First-principles data

DFT-HSE06 run on Zr4PtCu (P4/mmm) finished: computed energy gap = 0.0 eV
DFT-HSE06 run on Sc2PtPdGa4, slab model of the (010) surface, about 8 Å thick (on the ordered crystal's own axes), with Al for the outermost Ga finished: computed energy gap = 0.0 eV
DFT-HSE06 run on Mn3Rh, slab model of the (111) surface, about 8 Å thick, with Ir for the outermost Mn finished: computed energy gap = 0.0 eV
BEEF-vdW run on TaRh2Al (110) surface (P4/mmm), 10.2 Å film finished: computed energy gap = 0.0 eV
DFT-HSE06 run on Cu4Mg2SiGeSe4S4 (Amm2) finished: computed energy gap = 1.9 eV
WC run on Ruddlesden-Popper Sr2HfO4 (I4/mmm) finished: computed energy gap = 3.6 eV
DFT-HSE06 run on Rh3Cu (100) surface (I4/mmm), 9.3 Å film finished: computed energy gap = 0.0 eV
DFT-HSE06 run on Y2Cu2Ga (100) surface (Immm), 6.2 Å film finished: computed energy gap = 0.0 eV
DFT-r2SCAN run on Fr5BrClI3 (Cm) finished: computed energy gap = 4.0 eV
DFT-HSE06 run on KTlI2 (11-20) surface (R-3m), 9.8 Å film finished: computed energy gap = 3.8 eV
WC run on Co2Ni3 (I4/mmm) finished: computed energy gap = 0.0 eV
DFT-HSE06 run on KLiCu2Br4 (I222), (001) surface, 8.3 Å film finished: computed energy gap = 3.8 eV
DFT-HSE06 run on CaY3Zr2N6 (100) surface (C2/m), 14.2 Å film finished: computed energy gap = 0.0 eV
DFT-HSE06 run on W2Pt3Pd (Pmm2) finished: computed energy gap = 0.0 eV
HISS run on La2AgCu (P4/mmm), (110) surface, 7.9 Å film finished: computed energy gap = 0.0 eV
DFT-HSE06 run on Ti2NbMoC4 (11-20) surface (R-3m), 7.7 Å film finished: computed energy gap = 0.0 eV
DFT-HSE06 run on Hf2InB2 (Cmmm) finished: computed energy gap = 0.0 eV
r2SCAN+rVV10 run on 3R-tungsten disulphide, free-standing 2D crystal, 3 layers finished: computed energy gap = 1.3 eV [experiment: WS2 (3-layer polytype, R3m): optical gap = 1.7 eV (nanostructure, 2 layers, photoluminescence)]
HISS run on RuPtNi2 (100) surface (I-4m2), 5.4 Å film finished: computed energy gap = 0.0 eV
DFT-PBEsol run on LaY3Hf3ZrO14 (R-3m) finished: computed energy gap = 3.3 eV
DFT-HSE06 run on YCuS2 (P2_12_12_1) finished: computed energy gap = 2.1 eV
DFT-PBEsol run on rubidium monouranate (100) surface (I4/mmm), 6.5 Å film finished: computed energy gap = 0.2 eV
B3LYP run on GaB4As4Sb (I-4) finished: computed energy gap = 2.2 eV
DFT-HSE06 run on In3AlGa3P2As5 (Cm) finished: computed energy gap = 1.3 eV